Compound	Symmetry	Functional	Calculated band gap [eV]	experiment
LaRuSbO₆	P312	DFT (r2SCAN)	0.31	-
TlBSe₃	Cc	HSEsol	1.54	-
CrZrOF5	Cmcm	DFT-PBE	0.55	-
NaCaSb	P6₃/mmc	hybrid DFT (HSE06)	0.55	-
NbF₃ (niobium trifluoride)	Ibam	DFT (r2SCAN)	0.60	-
HgSiO₂	Fd-3m	hybrid DFT (HSE06)	1.61	-
ZnP₂O₆ (zinc metaphosphate)	P1	DD-r2SCANH with spin-orbit coupling	10.00	-
NaBiS₂ (sodium bismuth sulfide)	R-3m	r2SCAN+rVV10	1.81	NaBiS2 (alloy, Fm-3m): band gap = 1.4 eV (nanostructure, optical absorption)
NbSbO₄	Cc	DFT (r2SCAN)	2.97	NbSbO4 (Pna21): band gap = 3.1 eV (powder, diffuse reflectance)
Cu₂NiCo₃S₈	R3m	DFT (r2SCAN)	0.00	-
YAuTe₂	Pnnm	hybrid DFT (HSE06)	1.53	-
Li₂PbGeS₄	I-42m	hybrid DFT (HSE06)	3.06	band gap = 2.41 eV (tetragonal)
BaSr₂Bi₂	P-3m1	DFT-PBE	0.82	-
Cs₂KLaF₆	Fm-3m	hybrid DFT (HSE06)	8.10	-
ordered Cs₀.₇₅Li₀.₂₅Pb	Cmcm	DFT-PBE	0.39	-
Na₂CdCl₄	Pbam	hybrid DFT (HSE06)	5.12	-